1. Bi2In2Ni3 (C2/m): r2SCAN unit cell dimension a 12.45 Å, lattice constant b 4.189 Å, c lattice constant 5.412 Å, density ρ 10.17 g cm⁻³, average nearest-neighbor distance 2.678 Å, β (conventional cell) 107.7 degrees
2. Ti3Hf2CN4 (R-3m): r2SCAN unit cell dimension a 3.112 Å, c lattice constant 37.68 Å
3. D019 SnNi3: PBEsol unit cell dimension a 5.231 Å, c lattice constant 4.193 Å, density ρ 9.852 g cm⁻³, average nearest-neighbor distance 2.532 Å, shortest interatomic distance 2.504 Å [expt.: a = 5.298 Å (Mg3Cd type, LT, annealed at 700 °C, in Ni-P-Sn multiphase sample, XRD)]
4. In4La3Ge (I4/mcm): PBEsol unit cell dimension a 8.540 Å, c lattice constant 11.99 Å, density ρ 7.205 g cm⁻³, average nearest-neighbor distance 3.012 Å, mean nearest-neighbour (NN) distance of germanium for a coordination number of 6 3.129 Å [expt.: a = 8.517, c = 11.902 Å (single crystal, single-crystal X-ray diffraction)]